Computed values

We ran r²SCAN on ThZr₂O₆ (#12) and found that its volume is 14.7 Å³ per atom.

We ran r2SCAN+rVV10 on Cs₂HgSiTe₄ (#5) and found that its density is 5.19 g/cm³, its energy above competing phases is 11 meV/atom and its cohesive energy is 2.82 eV/atom.

When BaAg₂GeS₄ (#121) is calculated with HSE06 with spin-orbit coupling, the excess of the least direct gap over the band gap by HSE06 with spin-orbit coupling is 0.44 eV and the narrowing of HSE06's band gap by spin-orbit coupling is 0.00 eV.

When Cs₂HfO₃ (#64) is calculated with r2SCAN+rVV10, the density is 5.71 g/cm³, the energy above competing phases is 99 meV/atom and the cohesive energy is 5.46 eV/atom.

When Ac₄Be₃O₉ (#19) is calculated with r²SCAN, the density is 7.95 g/cm³, the energy above competing phases is 79 meV/atom and the cohesive energy is 6.48 eV/atom.

When KLiDy₂Mo₄O₁₆ (#15) is calculated with HSE (remark: 4f levels left out), the theoretical band gap is 4.61 eV.

When Ac₅RuS₄ (#12) is calculated with r²SCAN, the density is 7.71 g/cm³, the energy above competing phases is 23 meV/atom, the cohesive energy is 5.42 eV/atom and the states at Fermi level is 0.58 per eV per atom.

We ran r²SCAN on KCuTe (#194) and found that its magnetic moment is 0.00 μB per atom.

We ran r²SCAN on Ba₂ZnHfSnO₃ (#129) and found that its volume is 19.2 Å³ per atom.

When TeO3 (Im-3) is calculated with HSE, the theoretical band gap is 2.76 eV. In experiments on TeO3 (R-3c), the band gap is 3.1 eV (reanalysis of a published diffuse reflectance spectrum).

We ran r²SCAN on Zr₃₂N₄₃ (#12) and found that its volume is 13.7 Å³ per atom.

When L12 LaPb₃ is calculated with r²SCAN, the shear modulus is 18 GPa and the Young's modulus is 48 GPa.

When La₃BiO₄Se₃ (#38) is calculated with a fit to the RPA's screening (on r2SCAN's bands), the inverse range of the screening is 1.27 Å⁻¹.

When ordered MgTe₀.₂₅Se₀.₇₅ (#129) is calculated with r2SCAN+rVV10, the shear modulus is 41 GPa and the Young's modulus is 101 GPa.

We ran r²SCAN on Sc4MoSnB8Sb (P3m1) and found that its density is 5.39 g/cm³, its cohesive energy is 5.83 eV/atom and its states at Fermi level is 0.178 per eV per atom.

We ran r²SCAN on La2TeO6 (P21) and found that its density is 5.97 g/cm³, its energy above competing phases is 28 meV/atom and its cohesive energy is 5.73 eV/atom.

When Zr3Ni6Si2 (Im-3m) is calculated with r²SCAN, the density is 7.55 g/cm³, the energy above competing phases is 10 meV/atom, the cohesive energy is 5.64 eV/atom and the states at Fermi level is 0.78 per eV per atom.

When a (101)-oriented surface of YAu₃ (#139) is calculated with r²SCAN, the work function is 4.65 eV.

We ran r²SCAN on the Heᵢ defect in Ba₃Sc₂HfO₈ (#123) and found that its binding energy of one added He atom is -0.40 eV, its volume that one added He atom takes up is 2.3 Å³ and its change of the cell's net moment with one He atom added is 0.00 μB.

When Ni4Ta2O9 (P-3c1) is calculated with r2SCAN+U, the mean surface energy of the equilibrium shape is 1.23 J/m², the share of the equilibrium shape on its main form of face is 41 %, the flatness of the equilibrium shape is 1, the elongation of the equilibrium shape is 1.04, the sphericity of the equilibrium shape is 0.92 and the formation energy of a 5 nm particle is -2.046 eV per atom.

When the (021) surface of K2Mo2O7 (C2/m) is calculated with r²SCAN (remark: perhaps lowered by a distortion), the surface energy is 0.22 J/m².

When GdAg₁₂Cd₅InSn₅Te₁₂Se₁₂ (#5) is calculated with r2SCAN+rVV10, the formation energy is -0.36 eV per atom.

When W₃B₂C₂ (#187) is calculated with r²SCAN, the formation energy is -0.11 eV per atom.

We ran r2SCAN+rVV10, against HSE06's band edges on the v_O defect in Ba₂PtHfO₆ (#225) and found that its defect's donor level, below the conduction-band bottom is 2.33 eV and its defect's deepest level, from the nearer band edge is 1.17 eV.

When a (0001)-oriented surface of Co₄Al₅Si (#156) is calculated with r²SCAN, the surface energy is 1.90 J/m².

We ran r²SCAN on PrMgPt (#189) and found that its volume is 23.0 Å³ per atom. Measurements on it find a volume of 22.48 Å³/atom (diffraction).

We ran r2SCAN+rVV10 on Cs₂Ta(O₂)ClF₄ (#36) and found that its density is 4.63 g/cm³, its energy above competing phases is 131 meV/atom and its cohesive energy is 4.82 eV/atom.

When ordered RhGa₀.₅Al₀.₅ (#123) is calculated with r²SCAN, the density is 9.40 g/cm³, the energy above competing phases is 2 meV/atom, the cohesive energy is 5.26 eV/atom and the states at Fermi level is 0.27 per eV per atom.

We ran r2SCAN+rVV10 on ordered In₀.₅Ga₀.₅As (#29) and found that its density is 5.52 g/cm³, its energy above competing phases is 12 meV/atom and its cohesive energy is 3.34 eV/atom.

When Zn₃Al₆SiP₄Se₈ (#82) is calculated with r²SCAN, the shear modulus is 36 GPa and the Young's modulus is 91 GPa.

We ran r²SCAN on MgSi₂B₁₂ (#8) and found that its density is 2.45 g/cm³, its energy above competing phases is 80 meV/atom and its cohesive energy is 5.74 eV/atom.

When Li2ZnSnSe2S2 (P21) is calculated with r²SCAN, the formation energy is -0.99 eV per atom.